First-principles data

trigonal CuAlTe2 (copper aluminum ditelluride) (P3m1, no. 156), -3% biaxial strain in the (0001) plane, other dimensions held
functional: GGA-PBEsol
strain-induced change in total energy: 21.42 meV per atom
average in-plane stress (tensile positive): -4.435 GPa

orthorhombic TaNbP2 (Imm2, no. 44)
functional: GGA-PBEsol
atomic volume: 16 Å3/atom

tetragonal SiO2 (silica) (P4_12_12, no. 92), at 6 GPa
functional: PBE+D3
enthalpy with the I4/mmm phase taken as zero: -199.2 meV per atom

orthorhombic CoPdF4 (Cmmm, no. 65)
functional: GGA-PBE
atomic volume: 13 Å3/atom

trigonal V2GeSn (P3m1, no. 156)
functional: GGA-PBE
formation enthalpy: 0.4 eV atom⁻¹

CdSnSiGeO7 (P1), -2% biaxial strain in the (001) plane
functional: SevenNet-0+D3(BJ) (machine-learned potential)
atomic volume: 12 Å3/atom

monoclinic Ga5AlP6 (Cm, no. 8), +2% biaxial strain in the (001) plane, other dimensions held
functional: GFN1-xTB (tight binding)
strain-induced change in total energy: 9.035 meV per atom
average in-plane stress (tensile positive): 3.088 GPa

monoclinic As4Sb2STe8 (C2/m, no. 12)
functional: r²SCAN+rVV10
calculated electronic band gap: 0.3 eV

trigonal Ni2AuInBi (P3m1, no. 156)
functional: GGA-PBEsol
density of states within about 0.2 eV of the Fermi energy: 0.381 states/eV per atom

cubic Be4TeO7 (F-43m, no. 216)
functional: GGA-PBEsol
remark: without LO-TO splitting
top zone-centre optical mode: 965 1/cm

YAlO3 (R-3c), +2.25% shear strain between [0001] and [1-100]
functional: GGA-PBEsol
calculated minimum direct band gap: 4.940 eV

tetragonal barium titanate, -3.6% biaxial strain in the (001) plane
functional: GGA-PBE
calculated minimum direct band gap: 2.701 eV
observed: unstrained BaTiO3 (P4mm): smallest direct gap 3.05 eV (298 K, optical absorption)

trigonal Sn2CGe (P3m1, no. 156), at 8 GPa
functional: WC
calculated electronic band gap: 0.0 eV

Hf2TiS6, freestanding sheet, -0.5% biaxial strain in its plane
functional: GGA-PBEsol
strain-induced change in total energy: 0.738 meV per atom
mean in-plane 2D stress (positive = tensile): -0.508 N/m

hexagonal V3Pb (P6_3/mmc, no. 194), -1% biaxial strain in the (0001) plane
functional: GGA-PBEsol
atomic volume: 15 Å3/atom
observed: unstrained V3Pb (Pm-3n): volume 15.04 Å³/atom (diffraction)

trigonal TiSiO4 (titanium orthosilicate) (P321, no. 150)
functional: MACE-MPA-0 (machine-learned potential)
formation enthalpy: -3.0 eV atom⁻¹

orthorhombic Mn3Ru3In2C2 (Pmmm, no. 47)
functional: MACE-MPA-0 (machine-learned potential)
remark: not the ground state; without LO-TO splitting
top zone-centre optical mode: 556 1/cm

cubic GaB3P4 (P-43m, no. 215)
functional: GGA-PBE
theoretical density: 3.398 g/cm³
average distance from each atom to its closest neighbor: 2.057 Å
a: 4.798 Å
average of the 4 shortest interatomic distances from the B site: 2.032 Å

trigonal tellurium (P3_121, no. 152), -0.75% biaxial strain in the (10-10) plane
functional: GGA-PBEsol
atomic volume: 33 Å3/atom
observed: unstrained Te (P3121): volume 34.00 Å³/atom (diffraction)

rhombohedral Ge2BiSbTe5 (R3m, no. 160), at 1.5 GPa
functional: optB88-vdW
atomic volume: 32 Å3/atom

tetragonal YGa2AlN4 (P-42m, no. 111)
functional: GGA-PBE
calculated electronic band gap: 1.4 eV

monoclinic HfZrGe2Se8 (P2, no. 3)
functional: GGA-PBEsol
remark: doubtful: it includes the strain energy of another functional's geometry
formation enthalpy: -0.6 eV atom⁻¹

tetragonal Hf2Au (I4/mmm, no. 139), +1.5% biaxial strain in the (001) plane
functional: SCAN
density of states within about 0.2 eV of the Fermi energy: 0.399 states/eV per atom
mean Fermi speed: 4.638 10⁵ m/s

cubic SnSi7 (P-43m, no. 215), +1% uniaxial strain along [110]
functional: PET-OMat-S (machine-learned potential)
lowest zone-center optical phonon frequency (negative if imaginary): 98.48 1/cm

cubic W7Co (Im-3m, no. 229)
functional: PET-OMat-S (machine-learned potential)
formation enthalpy: 0.1 eV atom⁻¹

monoclinic Cd3SSe2 (Cm, no. 8), -1.5% uniaxial strain along [001]
functional: GGA-PBEsol
electron effective mass: 0.07 mₑ

zinc-blende SiGe (F-43m)
functional: MS2
atomic volume: 21 Å3/atom

Au2Ga (I4/mmm)
functional: GGA-PBEsol
formation enthalpy: -0.1 eV atom⁻¹

monoclinic Sn2GeSiO8 (P2/m, no. 10), +3% biaxial strain in the (001) plane
functional: revPBE+D3(BJ)
calculated electronic band gap: 0.9 eV

tetragonal Pb2NiN2 (I4/mmm, no. 139), at 12 GPa
functional: vdW-DF2
density of states within about 0.2 eV of the Fermi energy: 0.757 states/eV per atom

AgSiF6 (P-1)
functional: PET-MAD-S 1.6 (machine-learned potential)
atomic volume: 12 Å3/atom

trigonal GaAl2P3 (P3m1, no. 156), -1.5% biaxial strain in the (11-20) plane
functional: GGA-PBEsol
electron effective mass: 0.33 mₑ